Calculated properties

Formula	Space group	System	observed	Functional	Remark	Result
tetragonal WO3	P4/ncc	-	volume 13.74 Å³/atom (diffraction)	PET-OMAD-S (machine-learned potential)	-	mean atomic volume 14 A^3/atom
Sn4GeS3Te2	Cm	+1.5% [010] uniaxial strain	-	DFT (PBEsol)	-	largest Te–ligand distance in the first coordination shell 3.206 Å; average transverse strain -0.510 %
Al2B2N3P	Pmm2	under 0.5 GPa	-	SCAN	-	me* 0.45 m0
ScAlN2	P-3m1	-0.75% biaxial strain in the (0001) plane	-	PET-OMAD-S (machine-learned potential)	-	softest optical mode frequency at q = 0 (negative if unstable) 123.9 cm^-1
Pb3Zr3In2N2	P-4m2	-	-	DFT (r2SCAN)	-	computed electronic band gap 0.0 eV
WSSe	P-6m2	ε_biax = -1% in the (0001) plane	-	SCAN	doubtful	hole conductivity effective mass (directional harmonic mean) 0.736 m0
Hf4Co7Ge6	Im-3m	-4.5% biaxial strain in the (001) plane, other dimensions held	-	DFT (PBE)	-	⟨dNN⟩ 2.419 Å; shortest Ge nearest-neighbour distance 2.334 Å; largest Ge–ligand distance in the first coordination shell 2.479 Å
Hf3ZrCN3	Amm2	-	-	DFT (PBE)	-	computed electronic band gap 0.0 eV